First-principles data

Be₄TeO₇ (F4̄3m), at a pressure of 6 GPa; SCAN; theoretical smallest direct gap 2.301 eV
BaPbTi₂O₆ (Fm3̄m); HSE03; theoretical smallest direct gap 3.020 eV
SnGeSi₂O₈ (C2), uniaxial strain ε = +1.6% along [100]; r²SCAN+rVV10; theoretical smallest direct gap 3.983 eV
SnSi7 (Pmm2); DFT-r2SCAN; theoretical smallest direct gap 0.577 eV
Ga3AlN4 (P3m1), +0.5% biaxial strain in the (10-10) plane; GW (G0W0 from PBE); theoretical smallest direct gap 3.503 eV; vs observed: Ga3AlN4 (alloy, P63mc): band gap 3.95 eV (film, 106 nm, 300 K, spectroscopic ellipsometry)
Ca2OS (P-4m2); LDA (VWN); theoretical smallest direct gap 2.248 eV
rhombohedral perovskite potassium niobate; DFT-PBEsol; theoretical smallest direct gap 3.074 eV
antiperovskite lithium oxychloride, (111)-plane biaxial strain: +1.5%; DFT-PBEsol; theoretical smallest direct gap 4.697 eV
FeP₂ (iron diphosphide) (Pnnm), at the lattice parameters of FeAs₂; DFT-r2SCAN; theoretical smallest direct gap 0.646 eV
MgZnO₂ (Cm); HSE06@PBE; theoretical smallest direct gap 3.599 eV; vs observed: MgZnO2 (alloy, P63mc): band gap 4.5 eV (film)
rhombohedral tungsten disulfide; GW (G0W0 from PBE); theoretical smallest direct gap 2.406 eV; vs observed: smallest direct gap 2.06 eV (3R, 77 K, A exciton transition energy, exciton binding not added)
Na₃ClI₂ (P3̄m1), +3% biaxial (0001) strain at constant perpendicular cell length; GW (G0W0 from LDA); theoretical smallest direct gap 5.230 eV